DFT results

the B3 aluminum arsenide (110) surface (10.0 Å film) was studied in PBEsol (remark: doubtful: it includes the strain energy of another functional's geometry), where its E_surf equals 0.82 J/m².

the In2GaP3 (100) surface (I-4m2) (8.2 Å film) was studied in HSE06@PBE, where its electron affinity equals 3.71 eV.

the silica (010) surface (Pna21) (14.2 Å film) was studied in SCAN, where its ionization energy equals 8.43 eV. When SiO2 (amorphous) is measured, the ionisation energy is 9.4 eV.

Within PBE+D3(BJ), a freestanding sheet of ordered Hf0.5Zr0.5SeTe (C2/m) (1 layer) is found to have a WF of 4.85 eV.

Within MACE-MPA-0+D3(BJ) (machine-learned potential), ordered ZnSn0.5Ge0.5N2 (Pc) is found to have a G_H of 72.77 GPa and an aggregate Young's modulus Y (VRH) of 189.2 GPa.

The (001) surface of CdAs (Pbca) (8.0 Å film) was studied in PBEsol, where its electron affinity equals 3.91 eV.

Within PBEsol, InGaAlP3 (Imm2) is found to have a V/N of 21.9 Å³ per atom.

Within PBEsol, the ordered Mg0.5Cd0.5S0.5Te0.5 (11-20) surface (P3m1) (8.6 Å film) is found to have an average nearest-neighbor distance ⟨d_NN⟩ of 2.509 Å, a distance between the top and bottom atomic planes of the slab of 7.426 Å and a min. internuclear distance of 2.368 Å.

A freestanding sheet of MoW2Te6 was studied in PBEsol, where its average nearest-neighbor distance ⟨d_NN⟩ equals 2.703 Å, its separation of the outermost nuclei along the surface normal equals 3.615 Å, its a equals 6.039 Å, its mean Mo–neighbor distance (6 nearest neighbors) equals 2.701 Å and its mean W–neighbor distance (6 nearest neighbors) equals 2.708 Å.

Within LDA, a freestanding sheet of gallium(II) sulfide (P-6m2) (2 layers) is found to have an ionization energy of 5.90 eV. When GaS (P63/mmc) is measured, the ionisation energy is 6.5 eV (ultraviolet photoemission in ultrahigh vacuum).

Within r²SCAN, the (11-20) surface of YScInN3 (P3m1) (10.1 Å film) is found to have an electron affinity of 2.46 eV.

Within PBE, δ-molybdenum mononitride (P63mc) is found to have a density of states within about 0.4 eV of the Fermi energy of 0.406 states/eV per atom.